formula & space group & case & experiment & functional & remark & result \\
\hline
Sr$_2$SeI$_2$ & P$\bar{3}$m1 & - & - & HSE06+D3 & - & average volume per atom 39.7 Å^3/atom \\
LiCa2PSe & P4/mmm & -1.5% biaxial strain in the (001) plane & - & PBEsol & - & E(ε) − E(0) 4.885 meV atom⁻¹; average in-plane stress (tensile positive) -2.118 GPa \\
RbMoSO6 & P312 & - & - & r2SCAN-L & - & max. atomic spin moment m$_s$ 0.767 Bohr magnetons \\
HgPb$_3$Se$_4$ (mercury lead selenide) & P$\bar{4}$3m & - & - & PET-OMAD-S (machine-learned potential) & - & formation energy -0.25 eV/atom \\
Ba$_3$Mg$_2$As$_4$ (barium magnesium arsenide) & C2/m & - & - & PET-MAD-S 1.6 (machine-learned potential) & without LO-TO splitting & maximum zone-center phonon frequency (no LO-TO splitting) 276 1/cm \\
Pt & Fm-3m & - & bulk modulus 278 GPa & r²SCAN & - & bulk modulus B$_0$ 274 GPa \\
chalcopyrite CdGeP$_2$ & - & - & band gap 1.8 eV (chalcopyrite, 298 K) & B1WC & - & calculated E$_g$ 1.67 eV \\
intermetallic Y$_3$Co$_2$Zn & P4/mmm & - & - & r2SCAN+rVV10 & - & density of states within about 0.2 eV of the Fermi energy 0.640 states/eV per atom; spin polarization ratio near the Fermi energy 10.87 %; max. atomic spin moment m$_s$ 1.393 Bohr magnetons \\
SrS$_2$ (strontium sulfide) & Immm & - & - & MACE-MPA-0 (machine-learned potential) & - & average volume per atom 27.3 Å^3/atom \\
CaReF$_6$ (calcium rhenium fluoride) & R$\bar{3}$ & +1% isotropic strain within the (11$\bar{2}$0) plane & - & HSE06 & - & max. atomic spin moment m$_s$ 1.810 Bohr magnetons; E(ε) − E(0) 0.044 meV atom⁻¹; average in-plane stress (tensile positive) 0.632 GPa \\
TlSrClBr$_2$ & P2$_1$/m & - & - & PET-OMAD-S (machine-learned potential) & - & average volume per atom 33.5 Å^3/atom \\
MgCdZn$_2$O$_4$ (magnesium cadmium zinc oxide) & R3m & - & - & PBEsol & doubtful & c-axis component of the lattice thermal conductivity tensor at room temperature 5.471 W/mK \\
intermetallic Mo$_3$Sn & P4/mmm & - & - & r²SCAN & without LO-TO splitting & maximum zone-center phonon frequency (no LO-TO splitting) 254 1/cm \\
ScBiS3 & R3c & +1.6% uniaxial strain along [1-100], other dimensions held & - & PET-OMAD-S (machine-learned potential) & - & wavenumber of the lowest-lying optical phonon at the Brillouin zone centre (negative if imaginary) 53.44 1/cm \\
IrCdRbBr$_4$Cl$_2$ & C2 & +3.6% biaxial strain parallel to (100), zero out-of-plane strain & - & ωB97X & - & calculated min. direct gap 8.377 eV \\
intermetallic CrAu$_5$ & Cmmm & - & - & LDA & - & density of states within about 0.4 eV of the Fermi energy 0.457 states/eV per atom; max. atomic spin moment m$_s$ 3.564 Bohr magnetons \\
Pb$_2$AlNbO$_6$ (lead aluminum niobium oxide) & P4/mmm & - & - & PBEsol & - & formation energy -2.20 eV/atom \\
BSeCl & Amm2 & +2% uniaxial strain parallel to [010] & - & r2SCAN+rVV10 & - & E(ε) − E(0) 0.356 meV atom⁻¹; longitudinal stress in uniaxial tension (+) or compression (−) 0.302 GPa \\
intermetallic CaLaRu$_2$Sn$_2$ & P4mm & - & - & rev-vdW-DF2 & - & density of states within about 0.2 eV of the Fermi energy 0.658 states/eV per atom \\
ScV$_2$N$_3$ (scandium vanadium nitride) & Immm & - & - & PET-MAD-S 1.6 (machine-learned potential) & - & wavenumber of the lowest-lying optical phonon at the Brillouin zone centre (negative if imaginary) -147.6 1/cm \\
Ca$_2$NbO$_3$ (calcium niobium oxide) & C2/m & - & - & PBEsol & - & Debye temperature Θ$_D$ from the average sound velocity 586.7 K \\
intermetallic TiAgCu$_4$ & F$\bar{4}$3m & [001], [110] shear strain component = +4.5% & - & PBEsol & - & density of states within about 0.2 eV of the Fermi energy 0.682 states/eV per atom; E(ε) − E(0) 6.627 meV atom⁻¹; shear stress τ 3.613 GPa \\
Al$_5$N$_4$P & Imm2 & - & - & PET-OMAD-S (machine-learned potential) & - & Debye temperature Θ$_D$ from the average sound velocity 781.6 K \\
gamma-Ge$_3$N$_4$ & - & +2% uniaxial strain parallel to [001] & unstrained Ge3N4 (Fd-3m): highest zone-centre phonon 856 cm⁻¹ (powder, Raman spectroscopy) & PBEsol & without LO-TO splitting & maximum zone-center phonon frequency (no LO-TO splitting) 815 1/cm \\